Simulation summary

| Crystal | Space group | System | expt. | Theory | Remark | Enthalpy of formation [eV atom⁻¹] |
|---|---|---|---|---|---|---|
| Ge1 O4 Si1 | F4̄3m | - | - | PBEsol | - | -2.18 |
| TiFe3O6 | R3 | - | - | r2SCAN | doubtful: it includes the strain energy of another functional's geometry | -2.14 |
| Al1 Ga1 In1 P3 | Cm | - | - | PBE | - | -0.40 |
| Ge11 Pb5 | P3m1 | - | - | PBEsol | - | 0.26 |
| Mg1 O6 Sn3 Zn2 | P4mm | - | - | r²SCAN+rVV10 | - | -1.54 |
| As1 Ga2 In1 Sb2 | Imm2 | - | - | PET-OMat-S (machine-learned potential) | - | -0.18 |
| Al2 Ni1 Ru1 | P4/mmm | - | - | PBEsol | - | -0.69 |
| B3 MgO | - | - | MgO (periclase): formation enthalpy -143.81 kcal/mol (single crystal, 298.15 K, macrocrystal) | vdW-DF2 | - | -3.04 |
| F6 K2 Li1 Mn1 | I4/mmm | - | - | PBE+U | - | -3.03 |
| Al1 La2 O6 Sc1 | P4/mmm | - | - | SevenNet-l3i5+D3(BJ) (machine-learned potential) | - | -3.41 |
| Fe2 O6 Ru1 Sc1 | R3 | - | - | r2SCAN | doubtful: it includes the strain energy of another functional's geometry | -2.00 |
| Nb1 O10 Ta3 | Cm | - | - | SCAN | doubtful: it includes the strain energy of another functional's geometry | -2.99 |
| fluorite-type LaH2 | Fm-3m | started as fluorite | formation enthalpy -208 kJ/mol (roughly) | PET-OMat-S (machine-learned potential) | - | -0.66 |
| In2 N1 P1 | P4̄m2 | - | - | MACE-MPA-0 (machine-learned potential) | - | 0.03 |
| InBNAs | P3m1 | - | - | PET-OMat-S (machine-learned potential) | doubtful: it includes the strain energy of another functional's geometry | 0.41 |
| Hf2 Se8 Ti1 Zr1 | P4̄2m | - | - | SevenNet-l3i5 (machine-learned potential) | - | -1.03 |